{"formula": "trigonal Ga5 La3 O14 Sn1", "sg": "P321", "xc": "HSE06", "volume [Å³ per atom]": 13.3, "observed": "volume 13.19 Å³/atom (diffraction)"}
{"formula": "orthorhombic Mo5 Nb2 Ta1", "sg": "Fmmm", "xc": "HSE06", "volume [Å³ per atom]": 16.2}
{"formula": "tetragonal O3 Sn1 Zr1", "sg": "P4mm", "xc": "PBEsol", "volume [Å³ per atom]": 14.2}
{"formula": "rhombohedral Ba1 In1 Rh2", "sg": "R-3m", "xc": "PBEsol", "volume [Å³ per atom]": 25.1}
{"formula": "trigonal C1 Ga1 Mn1 Mo1", "sg": "P-3m1", "xc": "PBEsol", "volume [Å³ per atom]": 11.9}
{"formula": "tetragonal Mg1 Pt2 Sr1 Zn1", "sg": "I-4m2", "xc": "PBEsol", "volume [Å³ per atom]": 20.1}
{"formula": "orthorhombic Ba6 In1 Mg2", "sg": "Fmmm", "xc": "PET-OMat-S (machine-learned potential)", "volume [Å³ per atom]": 49.1}
{"formula": "orthorhombic Ni2 Pt3 Ru1", "sg": "Amm2", "xc": "SevenNet-0 (machine-learned potential)", "volume [Å³ per atom]": 13.9}